When SiC (3C, F-43m) is measured, the smallest direct gap is 5.8 eV (X5v-X1c critical point transition, assigned with band calculation, reflectivity). Within GW (G0W0@PBE), 2H-SiC in P6₃mc, hexagonal is found to have a theoretical Eg (direct) of 4.920 eV.
Experiment gives CdSe (F-43m) a band gap of 1.7 eV (zincblende, 300 K). sphalerite-type CdSe was studied in r²SCAN, where its theoretical energy gap equals 1.0 eV.
Within RPBE, hexagonal LuNi₅ in P6/mmm, hexagonal is found to have a net magnetic moment μ of 0.3 μB/atom.
LuScTa2O8 in P2 was studied in GGA-PBEsol, where its theoretical Eg (direct) equals 4.155 eV.
Within LDA, monoclinic YSc₄InN₆ in Cm, monoclinic (-1.5% uniaxial strain along [010]) is found to have a conduction-band effective mass of 0.26 m₀.
Within MACE-MPA-0 (machine-learned potential), tetragonal HfNbGe₂O₈ in I-4m2, tetragonal is found to have a cell volume per atom of 12 Å3/atom.
monoclinic BeCd₂HgTe₄ in Pm, monoclinic was studied in SCAN (remark: doubtful: it includes the strain energy of another functional's geometry), where its formation enthalpy equals -0.4 eV per atom.
Within PET-OMat-S+D3(BJ) (machine-learned potential), trigonal MgPb₂Zn₃Se₆ in P31m, trigonal is found to have an elastic constant C11 of 52.51 GPa, an elastic constant C12 of 26.99 GPa, an elastic constant C13 of 29.42 GPa, an elastic constant C33 of 72.93 GPa and an elastic constant C44 of -23.85 GPa.
In experiments on InP (F-43m), the shear modulus is 34.3 GPa (isotropic average of measured elastic constants) and the Young's modulus is 93.8 GPa (zincblende, isotropic polycrystal average). InP was studied in PBE+D3(BJ), where its Hill-averaged shear modulus GH equals 31.00 GPa, its Hill-averaged Young's modulus equals 80.24 GPa and its energy difference ΔE with respect to the wurtzite phase equals -6.74 meV per atom.
In experiments on InOF (Fddd), the volume is 12.48 Å³/atom (diffraction). orthorhombic InOF in Fddd, orthorhombic was studied in SevenNet-0+D3(BJ) (machine-learned potential), where its cell volume per atom equals 13 Å3/atom.
Experiment gives unstrained HoB2 (P6/mmm) a saturation moment per atom of 3.003 μB (single crystal, 2 K, SQUID magnetization at 5 T along the easy axis). Within r²SCAN, AlB2-type HoB₂ (+2% biaxial strain in the (0001) plane, other dimensions held) is found to have a net magnetic moment μ of 1.3 μB/atom.
Within GGA-PBEsol, orthorhombic SnSi₃CGe₃ in Pmm2, orthorhombic is found to have a formation enthalpy of 0.2 eV per atom.
monoclinic In₂GaAlS₆ in Cm, monoclinic was studied in GGA-PBE, where its conduction-band effective mass equals 0.17 m₀.
AuPdSn2 in P-31m was studied in MACE-MPA-0 (machine-learned potential), where its cell volume per atom equals 22 Å3/atom.
Within WC, rhombohedral TiTa₃NbC₅ in R3m, rhombohedral is found to have a density of states within about 0.2 eV of the Fermi energy of 0.294 states/eV per atom.
Ga2AlSb3 in Imm2 (at 6 GPa) was studied in GGA-PBE, where its cell volume per atom equals 27 Å3/atom.
When SiO2 (P3221) is measured, the formation enthalpy is -911 kJ/mol (α quartz, 298.15 K). Within RPBE, α-quartz SiO₂ in P3₂21, trigonal is found to have a formation enthalpy of -2.6 eV per atom.
Within GGA-PBEsol, Ca4NSbBr2 in I-4m2 is found to have a lattice parameter a of 5.803 Å, a cell parameter along the c axis of 12.33 Å, a density ρ of 3.648 g cm⁻³, an average nearest-neighbor distance ⟨dNN⟩ of 2.692 Å, a shortest Br–X distance (X in the first shell) of 2.902 Å and a distance from Br to its farthest first-shell neighbor of 3.156 Å.
Within GGA-PBE, NbMoN2 in P-3m1 (+3% uniaxial strain along [0001]) is found to have an average Poisson strain of -0.662 %.
IrPtNi2Si4 in Pm (-2% biaxial strain in the (100) plane) was studied in GGA-PBE, where its distance from Ir to its farthest first-shell neighbor equals 2.819 Å and its out-of-plane strain ε⊥ for the (100) orientation equals 1.992 %.
monoclinic W₄S₅Se₃ in Pm, monoclinic (Pm order with 25% unlike pairs) was studied in GW (G0W0@PBE), where its theoretical Eg (direct) equals 1.675 eV.
Within PBEsol+D3, an atomically thin sheet of Zn₂PBr (-1.5% uniaxial strain along a shortest lattice vector) is found to have a strain-induced change in total energy of 1.404 meV per atom and a σ2D (uniaxial, tensile positive) of -0.930 N/m.
Within GGA-PBE, orthorhombic TiNbSi₄ in Amm2, orthorhombic is found to have a density of states within about 0.2 eV of the Fermi energy of 0.438 states/eV per atom.
hexagonal TiSiC₂ in P6₃mc, hexagonal was studied in vdW-DF-cx, where its formation enthalpy equals -0.1 eV per atom.
Within PW91, cubic TiTaFe₂ in Fm-3m, cubic (remark: doubtful: it includes the strain energy of another functional's geometry) is found to have a formation enthalpy of -0.3 eV per atom.
W4SeS7 in Cm (-2.4% biaxial strain in the (100) plane) was studied in PBE+D3(BJ), where its theoretical energy gap equals 0.9 eV.
Cd2SnGeO6 in R3 was studied in SevenNet-l3i5 (machine-learned potential), where its formation enthalpy equals -1.4 eV per atom.
HfTaN2 in P4/mmm was studied in SevenNet-0 (machine-learned potential), where its cell volume per atom equals 11 Å3/atom.
orthorhombic Ge₂ZrSiO₆ in Amm2, orthorhombic was studied in GGA-PBE, where its hole effective mass (harmonic mean over directions) equals 0.968 m₀.
monoclinic ScTaCl₈ in P2, monoclinic was studied in PBE+D3(BJ), where its cell volume per atom equals 26 Å3/atom.
Within GGA-PBEsol, tetragonal YLuAl₂O₆ in I-42m, tetragonal is found to have a cell volume per atom of 10 Å3/atom.
Within HSE06@PBE, trigonal Ga₂InP₃ in P3m1, trigonal (-1.5% biaxial strain in the (0001) plane) is found to have a theoretical Eg (direct) of 1.843 eV.